Simulation summary

iron monoaluminide (FeAl) in Pm-3m, #221, under biaxial strain of +0.8% in the (111) plane by PBEsol => lattice constant a 2.857 Å, density 5.897 g/cm³, mean distance to the nearest neighbour 2.456 Å, shortest distance from Al to its first shell of neighbours 2.456 Å, longest distance from Al to its first shell of neighbours 2.481 Å, strain normal to the (111) plane -0.340 % [measured: unstrained FeAl (CsCl type, Pm-3m): a = 2.9 Å; unstrained FeAl (Pm-3m): density 5.56 g/cm³]
AlAu in P2₁/m, #11 by LDA => density of states within about 0.2 eV of the Fermi level 0.236 states/eV per atom
Ag2NiAu in P4/mmm, at 1.5 GPa by HSE06 => volume 15.6 Å³/atom
cesium uranyl tetrachloride (Cs₂UO₂Cl₄) in C2/m, #12 by r2SCAN => volume 29.7 Å³/atom [measured: volume 29.24 Å³/atom (diffraction)]
TaAu3 in I4/mmm by PBEsol => calculated band gap 0.00 eV
AmO2 in Fm-3m by PBEsol (remark: doubtful) => density of states within about 0.2 eV of the Fermi level 0.965 states/eV per atom, mean Fermi velocity 1.910 10⁵ m/s, spin polarisation near the Fermi level 100 %
BaCaHf2O6 in P4/mmm by evGW0@r²SCAN => calculated band gap 5.82 eV
O₇PbTi₃ in P2₁/m, #11 by PBEsol => calculated smallest direct gap 2.375 eV